Computed values

| Formula | Symmetry | Case | Functional | Remark | Result | lab value |
|---|---|---|---|---|---|---|
| CaCdS2O8 | Amm2 | - | PBEsol+D3(BJ) | doubtful | directional harmonic mean hole mass ⟨1/mh*⟩⁻¹ 2.774 m0 | - |
| gamma-Si3N4 | Fd-3m | at 20 GPa | HSE | - | calculated energy band gap 4.95 eV | Si3N4 (cubic spinel, Fd-3m) at ambient pressure: band gap = 4.8 eV (powder, soft X-ray absorption and emission spectroscopy) |
| monoclinic BaSrTi2O6 | Cm | -1% axial strain in the [100] direction | rigid-ion Morse (force field) | doubtful | strain energy 0.948 meV atom⁻¹; uniaxial stress (tension positive) -2.506 GPa | - |
| Pb2SSe | R-3m | - | GGA-PBEsol | - | bulk modulus 57 GPa | - |